{"compound": "Nb2BaO6", "space_group": "Pbam", "method": "hybrid DFT (HSE06)", "volume per atom [Å^3/atom]": 13.8, "measured": "Nb2BaO6 (P21/c): volume = 13.86 Å³/atom (diffraction)"}
{"compound": "Mn6GeSi", "space_group": "Pm-3", "method": "DFT-PBEsol", "volume per atom [Å^3/atom]": 10.9}
{"compound": "HgCdSe2", "space_group": "Cm", "method": "DFT-PBEsol", "volume per atom [Å^3/atom]": 28.5}
{"compound": "InLaTl2O4", "space_group": "P2/m", "method": "DFT-PBEsol", "volume per atom [Å^3/atom]": 17.0}
{"compound": "Al2Ca3O6", "space_group": "I4/mmm", "method": "hybrid DFT (HSE06)", "volume per atom [Å^3/atom]": 11.5, "measured": "Al2Ca3O6 (Pm-3m): volume = 13.43 Å³/atom (diffraction)"}
{"compound": "ZrRb2BrCl5", "space_group": "I4mm", "method": "DFT (r2SCAN)", "volume per atom [Å^3/atom]": 30.4}
{"compound": "SnInTi4C2", "space_group": "P-6m2", "method": "PET-MAD-S 1.6 (machine-learned potential)", "volume per atom [Å^3/atom]": 15.0}
{"compound": "Ta3W2C5", "space_group": "Immm", "method": "DFT-PBEsol", "volume per atom [Å^3/atom]": 10.6}
{"compound": "BaSiO3", "space_group": "P2_12_12_1", "method": "hybrid DFT (HSE06)", "volume per atom [Å^3/atom]": 16.2}
{"compound": "HgMg3Se4", "space_group": "Cm", "method": "DFT-PBEsol", "volume per atom [Å^3/atom]": 26.8}
{"compound": "CoNiSi", "space_group": "Pnma", "method": "DFT-PBEsol", "volume per atom [Å^3/atom]": 10.4}
{"compound": "TiMn2Sb", "space_group": "Fm-3m", "method": "PET-OMat-S (machine-learned potential)", "volume per atom [Å^3/atom]": 14.1}
{"compound": "Rb4SSe", "space_group": "P4/mmm", "method": "DFT (r2SCAN)", "volume per atom [Å^3/atom]": 41.2}
{"compound": "Y2Ga6As3N5", "space_group": "Amm2", "method": "DFT-PBEsol", "volume per atom [Å^3/atom]": 16.1}
{"compound": "Sr2Y2Au2Se3S3", "space_group": "Pm", "method": "SOGGA11", "volume per atom [Å^3/atom]": 25.8}
{"compound": "Zr3HfO8", "space_group": "C222", "method": "DFT-PBEsol", "volume per atom [Å^3/atom]": 14.1}